Calculated properties

Calculations on orthorhombic MgBe4Se2S3 (Imm2, #44) with r²SCAN+rVV10, without spin-orbit coupling, at 300 K yield an electron DOS mass of 0.79 m_0 and a DOS effective mass m_d* for holes of 1.48 m_0.

With r2SCAN, we obtain for monoclinic BiAlB2O6 (C2/c, #15) a ρ_calc of 6.49 g/cc, an energy relative to the most stable decomposition products of 106 meV per atom and an E_coh per atom of 5.88 eV atom⁻¹.

Calculations on V(Mg)^0 in tetragonal Mg3Se2S (I-4m2, #119) with r²SCAN+rVV10 yield a change in net spin moment caused by a single vacancy of 2 μB.

Calculations on GeTe2 (P21/c) with r²SCAN+D4 yield a shear modulus of elasticity of 9 GPa and a Young modulus of 21 GPa.

With r²SCAN+U+rVV10, we obtain for WMo2O8 (C2/m) a surface oxygen vacancy formation energy of 3.13 eV.

With r2SCAN, we obtain for tetragonal NaMgP (P4/nmm, #129) a magnetic moment of 0.00 μB/atom.

Calculations on cubic Ag3TaO4 (I-43m, #217) with r2SCAN yield a magnetic moment of 0.00 μB/atom.

With r2SCAN, we obtain for hexagonal Ni18Ge7Si2 (P-6m2, #187) a formation energy of -0.28 eV atom⁻¹.

Calculations on the (12-32) surface of Zr2BeB3 (R-3) with r2SCAN yield a specific surface energy of 2.96 J/m^2.

Calculations on tetragonal Be7C2N2 (P-4m2, #115) with HSE06 yield a calculated VBM–CBM gap of 2.65 eV.

With r2SCAN, we obtain for orthorhombic Tl2TeO3 (Pban, #50) an average volume per atom of 21.4 Å³/atom. In experiments on Tl2TeO3 (Pban), the volume is 20.07 Å³/atom (diffraction).

Calculations on the (0001) surface of ThB2C (R-3m) with r2SCAN yield a workfunction of 2.86 eV.